According to DFT-PBE, ordered Ga₀.₅Al₀.₅P in P3m1 (uniaxial strain ε = +1.5% along [11-20]) has a lowest q = 0 optical phonon frequency ν_opt (minus sign if imaginary) of 68.84 1/cm, an average high-frequency dielectric constant of 9.299 and a zero-frequency electronic refractive index (directional average) of 3.050.
At the DFT-PBE level, Ag1 In1 Pd1 Ti1 in F-43m (P = 4 GPa) shows a calculated energy band gap of 0.0 eV.
At the DFT-PBEsol level, Co1 Ni2 Ru1 in Cmmm shows a magnetic moment of 0.8 μB per atom.
At the DFT-PBEsol level, Ca2SnSb in Amm2 (+1.6% biaxial strain in the (010) plane) (remark: doubtful) shows an E(ε) − E(0) of 3.319 meV per atom.
According to optB88-vdW, ordered W₀.₂₅Mo₀.₇₅S₂ in P-6m2 (+0.5% (0001) biaxial strain) has a calculated minimum direct band gap of 1.521 eV.
At the SevenNet-l3i5 (machine-learned potential) level, Al1 B1 P2 in R3m shows a bulk modulus K of 101 GPa.
At the DFT (r2SCAN) level, Al2 Ti1 V1 in P4/mmm shows an E_form of -0.4 eV atom⁻¹.
According to RPBE, B2 AlRu has a density of electronic states g(E) within roughly 0.2 eV on either side of the Fermi level of 0.826 states/eV per atom and an average electron speed at the Fermi level of 5.358 10⁵ m/s.
At the PET-OMat-S (machine-learned potential) level, PtSi2C2Sn in Imm2 (-1% uniaxial strain along [100]) shows a volume per atom of 14 Å^3/atom.
According to EAM (force field), Ni7 Pd1 in Fm-3m has a speed of sound (longitudinal, polycrystalline) of 5.442 km s⁻¹, a shear sound speed (polycrystalline) of 2.841 km s⁻¹ and a Debye temperature (elastic) of 419.5 K.
At the DFT (LDA) level, wurtzite Si₀.₅Ge₀.₅ (-1.2% (11-20) biaxial strain) shows a volume per atom of 21 Å^3/atom.
At the DFT (LDA) level, Ca2 Fe1 O6 Sn1 in P4/mmm shows a maximum site-projected spin moment of 2.762 μB.
According to SevenNet-l3i5 (machine-learned potential), ordered Hg₀.₅Zn₀.₅Se in P3m1 (uniaxial strain ε = +2% along [0001]) has a volume per atom of 27 Å^3/atom.
According to DFT-PBE, Co10 Ho1 La1 in Imm2 has a volume per atom of 14 Å^3/atom.
According to LAK, Ag2 Au1 Ir1 in Pmm2 has a density of electronic states g(E) within roughly 0.2 eV on either side of the Fermi level of 0.697 states/eV per atom.
According to DFT-PBEsol, Hf2Sn2S7Se in Cm (remark: doubtful: the gap is so narrow that the bands may be inverted) has a conduction-band effective mass of 0.41 m_0.
At the DFT-PBE level, La1 N4 Ta1 Zn2 in I-4m2 (remark: doubtful: it includes the strain energy of another functional's geometry) shows an E_form of -0.7 eV atom⁻¹.
According to MACE-MPA-0 (machine-learned potential), Ge4 Si1 Sn1 in P2₁ has a G_H of 34.81 GPa, a Young's modulus (Voigt–Reuss–Hill average) of 88.41 GPa, an isotropic Poisson ratio (VRH) of 0.270, a Vickers hardness (empirical model) of 5.256 GPa, a speed of sound (longitudinal, polycrystalline) of 4.738 km s⁻¹ and a shear sound speed (polycrystalline) of 2.660 km s⁻¹.
At the MACE-MPA-0 (machine-learned potential) level, rutile GeO₂ in P4₂/mnm (+2.4% (001) biaxial strain) shows a lowest q = 0 optical phonon frequency ν_opt (minus sign if imaginary) of 161.8 1/cm.
At the PET-OMat-S (machine-learned potential) level, Ba2 O4 Si1 in Pnma (P = 6 GPa) shows a volume per atom of 15 Å^3/atom. As measured, Ba2 O4 Si1 (Pnma) at ambient pressure has a volume of 15.84 Å³/atom (diffraction).
According to WC, TaNbW2 in C2/m (C2/m order with 44% unlike pairs) (remark: doubtful: it includes the strain energy of another functional's geometry) has an energy relative to the P2/m ordering of -1.842 meV per atom.
At the DFT-PBEsol level, Cd1 S1 in Cmc2₁ shows a volume per atom of 25 Å^3/atom. Measurements on Cd1 S1 (F-43m) find a volume of 24.81 Å³/atom (diffraction).
At the PBE+D3(BJ) level, ordered Mg₀.₁₂₅Zn₀.₈₇₅O in Cm (uniaxial strain ε = +2% along [100]) shows a conduction-band effective mass of 0.19 m_0.
According to vdW-DF2, Se in P3₁21 (-2% (0001) biaxial strain) has an E(ε) − E(0) of 1.964 meV per atom and a direction-averaged in-plane stress σ_ip (positive for tension) of -0.524 GPa.